DFT results

## PdBr₂ (P4₂/mnm)
HSE06 results
DOS near EF (about ±0.4 eV): 0.330 states/eV per atom

## scheelite-type YVO4 (I41/a), Ni substituting for V, 10% Ni
PBEsol results
remark: doubtful: the cells may be in different spin or electronic states, so their differences needn't come from the stated change
total spin moment ms of the cell: 3 μ_B
maximum site-projected spin moment: 1.334 μ_B

## Mn₂IrRh₂PtAl₂ (P4̄m2)
SevenNet-0 (machine-learned potential) results
atomic volume: 14.1 Å³ per atom

## La2WO6 (Pmn21), (010) surface, 8.8 Å film
r²SCAN results
theoretical energy band gap: 3.49 eV

## BaZnIn₃ (I4mm), substitutional mercury impurity at the zinc site (Hg_Zn), site fraction 1/5
PBEsol results
DOS near EF (about ±0.4 eV): 0.369 states/eV per atom

## BaBi₂F₁₂ (P1̄), neutral fluorine monovacancy (V_F) (site 5 of 6), calculated in a cell of 30 atoms
rVV10 results
total spin moment ms of the cell: 1 μ_B
maximum site-projected spin moment: 0.223 μ_B

## LaPdCuGa (R3m)
PET-OMat-S (machine-learned potential) results
softest optical mode frequency at q = 0 (negative if unstable): 54.71 1/cm

## La₈As₃P₃N (R3̄m), neutral arsenic-on-phosphorus antisite (As_P), calculated in a cell of 30 atoms
BLYP results
DOS near EF (about ±0.4 eV): 0.580 states/eV per atom

## RaAs2O6 (P-31m), (10-11) surface, 10.4 Å film
PET-MAD-S 1.6 (machine-learned potential) results
E_surf: 0.62 J/m^2

## CdP₂ (Pna2₁), substitutional tin impurity at the phosphorus site (Sn_P) (site 2 of 2), site fraction 1/16
r²SCAN results
unit-cell edge length a: 10.05 Å
b: 5.468 Å
c-axis length: 5.269 Å
⟨dNN⟩ (dopant site, 2-fold coordination): 2.496 Å
change in average atomic volume: 3.164 %

## ZrTi₂TaN₄ (P2/m), substitutional bismuth impurity at the tantalum site (Bi_Ta), site fraction 1/4
r²SCAN+D3(BJ) results
ΔE_sub: 6.60 eV

## Mg₅In₂Sn₂, (001) film, around 12 Å in thickness, indices relative to the ordered structure's axes
HSE06 results
remark: doubtful
DOS near EF (about ±0.2 eV): 0.319 states/eV per atom

## TiMo2Ge6 (C222), neutral Ge vacancy (next to 5 Ge, 2 Mo and 3 Ti), 36-atom cell
PBEsol results
DOS near EF (about ±0.4 eV): 0.428 states/eV per atom

## ordered In₀.₆Al₀.₄Sb(100) surface (I4̄m2), 9.0 Å thick film
HSE12s results
theoretical Eg^dir: 1.338 eV

## BeCd₄Te₅ (Imm2), neutral tellurium monovacancy (V_Te) (next to 1 Be), calculated in a cell of 30 atoms
r²SCAN results
greatest distance moved by any host atom: 0.816 Å

## W3ReSe7Te (Pm), P substituting for Se (site 1 of 7), 14.3% P
r²SCAN+SOC results
remark: doubtful: the average over energy may be far from the value at the Fermi level itself, and can even change the other way
DOS near EF (about ±0.4 eV): 0.083 states/eV per atom

## CrZrTaC3 (Imm2), (010) surface, 4.5 Å film
WC results
DOS near EF (about ±0.2 eV): 0.591 states/eV per atom
near-EF spin polarization: 46.17 %
maximum site-projected spin moment: 2.247 μ_B

## Ca₃Al₄Sn₂ (P31m), substitutional gallium impurity at the tin site (Ga_Sn), site fraction 1/6
OFR2 results
DOS near EF (about ±0.4 eV): 0.326 states/eV per atom

## Mn₃Co₂Te₆ (R3̄)
LDA results
remark: doubtful: it includes the strain energy of another functional's geometry
E_form: -0.01 eV per atom

## Y₅Ge₃O (P6₃/mcm), substitutional lanthanum impurity at the yttrium site (La_Y) (8-fold site), site fraction 1/20
HSE06 results
remark: doubtful: it includes the strain energy of another functional's geometry
ΔE_sub: 0.62 eV

## BaCuP₂O₇ (P1̄)
HSE06 results
theoretical widest band gap in the vicinity of the Fermi level: 3.952 eV
theoretical energy separation between the highest filled and lowest empty states: 3.952 eV
maximum site-projected spin moment: 0.800 μ_B

## chalcopyrite AgAlSe₂, substitutional indium impurity at the silver site (In_Ag), site fraction 1/8
revPBE0 results
remark: doubtful
theoretical widest band gap in the vicinity of the Fermi level: 1.201 eV
observed: undoped AgAlSe2 (I-42d): band gap 2.7 eV (powder, diffuse reflectance)

## VMo4Ge3 (C2/c), neutral Mo-on-V antisite, 32-atom cell
BEEF-vdW results
DOS near EF (about ±0.4 eV): 0.638 states/eV per atom

## Zr₄C₃Si (P6₃/mmc), neutral silicon monovacancy (V_Si), 64-atom supercell, referenced to the pure elements
LDA results
remark: doubtful: it includes the strain energy of another functional's geometry
E_f: 2.34 eV